Q: What does GGA-PBE give for CsLuS2O8 (space group C2/m, #12) (+1.5% (100) biaxial strain)?
A: The average volume per atom is 19.1 Å^3/atom.

Q: What does r2SCAN+D3(BJ)-ATM give for rock salt TaC (space group Fm-3m, #225)?
A: The average volume per atom is 11.0 Å^3/atom.
Experimentally, it has a volume of 11.04 Å³/atom (diffraction).

Task: estimate the MACE-MPA-0 (machine-learned potential) result for ordered Hf0.5Ti0.5Ge (space group Pmmn, #59) (remark: doubtful).
Answer: average volume per atom 17.5 Å^3/atom

Q: What does BLYP give for ZnSnO2 (space group Pm, #6)?
A: The average volume per atom is 16.3 Å^3/atom.

Q: What does GGA-PBE give for Ba2SrTi3O9 (space group Pmm2, #25)?
A: The average volume per atom is 13.0 Å^3/atom.

Task: estimate the PET-OMat-S (machine-learned potential) result for 3C-SiC (-3% (110) biaxial strain).
Answer: average volume per atom 10.0 Å^3/atom
Measurements on unstrained SiC (F-43m) find a volume of 10.35 Å³/atom (diffraction).

Q: What does GGA-PBEsol give for Sr2RuTaO6 (space group P4/mmm, #123)?
A: The average volume per atom is 12.6 Å^3/atom.

Task: estimate the PET-OMat-S (machine-learned potential) result for L12 Pt3Sn.
Answer: average volume per atom 16.7 Å^3/atom
Measurements on it find a volume of 16.00 Å³/atom (diffraction).

Q: What does DFT-LDA give for Pb5C4Ge (space group R3m, #160)?
A: The average volume per atom is 19.2 Å^3/atom.

Q: What does PET-OMat-S (machine-learned potential) give for Mn2NiCo (space group Pmm2)?
A: The average volume per atom is 10.6 Å^3/atom.

Task: estimate the PET-OMat-S (machine-learned potential) result for antifluorite Mg2Pb.
Answer: average volume per atom 27.5 Å^3/atom
Measurements on Mg2Pb (Fm-3m) find a volume of 26.38 Å³/atom (293 K, diffraction).

Q: What does SevenNet-0 (machine-learned potential) give for Pb2InNbO6 (space group Amm2, #38)?
A: The average volume per atom is 15.3 Å^3/atom.

Q: What does PET-MAD-S 1.6 (machine-learned potential) give for ordered Ge0.5Si0.5O2 (space group C2, #5) (-2% (001) biaxial strain)?
A: The average volume per atom is 14.9 Å^3/atom.

Task: estimate the MACE-MPA-0 (machine-learned potential) result for ZnCdTe2 (space group R3m) (+0.75% biaxial strain in the (0001) plane).
Answer: average volume per atom 33.6 Å^3/atom

Q: What does PBE+D3(BJ) give for ordered Hf0.5Zr0.5S2 (space group P-3m1, #164) (-0.8% (0001) biaxial strain)?
A: The average volume per atom is 21.4 Å^3/atom.

Q: What does GGA-PBE give for CdSnSeTe (space group Ima2)?
A: The average volume per atom is 29.5 Å^3/atom.

Q: What does r2SCAN+D3(BJ) give for InBr3 (space group P21/c, #14)?
A: The average volume per atom is 34.3 Å^3/atom.
As measured, InBr3 (C2/m) has a volume of 30.33 Å³/atom (diffraction).

Task: estimate the GGA-PBE result for Ti2CN (space group P-3m1) (+0.75% uniaxial strain along [0001]).
Answer: average volume per atom 10.0 Å^3/atom

Q: What does optB88-vdW give for tetrataenite (NiFe)?
A: The average volume per atom is 11.2 Å^3/atom.
In experiments on it, the volume is 11.49 Å³/atom (diffraction).

Q: What does MACE-MPA-0 (machine-learned potential) give for ordered Sn0.75Si0.25O2 (space group Cmmm, #65) (+2% (100) biaxial strain)?
A: The average volume per atom is 11.7 Å^3/atom.

Task: estimate the PET-MAD-S 1.6+D3(BJ) (machine-learned potential) result for WMo3S5Se3 (space group Cm, #8) (-0.75% (100) biaxial strain).
Answer: average volume per atom 18.6 Å^3/atom

Q: What does GGA-PBEsol give for In2Ga2AlN5 (space group Imm2, #44) (+1% (001) biaxial strain)?
A: The average volume per atom is 12.8 Å^3/atom.

Task: estimate the PET-OMat-S (machine-learned potential) result for MnSe2O6 (space group P21/c, #14).
Answer: average volume per atom 14.7 Å^3/atom

Q: What does GGA-PBE give for CdHgAsBr (space group R3m, #160) (-1.2% strain applied along the [0001] axis)?
A: The average volume per atom is 32.9 Å^3/atom.

Q: What does GGA-PBE give for K2TlIn (space group F-43m, #216) (-0.8% strain applied along the [110] axis)?
A: The average volume per atom is 34.4 Å^3/atom.

Q: What does GFN1-xTB (tight binding) give for GeSi2N4 (space group Pm, #6)?
A: The average volume per atom is 11.8 Å^3/atom.

Task: estimate the GGA-PBE result for Pb2HfTiO6 (space group Pmm2, #25).
Answer: average volume per atom 13.9 Å^3/atom

Q: What does DFT-LDA give for B11 TiAg (space group P4/nmm, #129) (+0.75% strain applied along the [100] axis)?
A: The average volume per atom is 16.1 Å^3/atom.
In experiments on unstrained TiAg (P4/mmm), the volume is 17.17 Å³/atom (diffraction).

Q: What does GGA-PBEsol give for NaLaZr2O6 (space group I-42m, #121)?
A: The average volume per atom is 13.4 Å^3/atom.

Task: estimate the PBE+D3(BJ) result for CdHgBr4 (space group P-4m2) (+2% biaxial strain in the (001) plane).
Answer: average volume per atom 33.3 Å^3/atom

Task: estimate the GGA-PBEsol result for HfMoS3 (space group P21/m).
Answer: average volume per atom 17.4 Å^3/atom

Q: What does MACE-MPA-0+D3(BJ) (machine-learned potential) give for BeCd4Zn3S8 (space group Pm, #6)?
A: The average volume per atom is 21.4 Å^3/atom.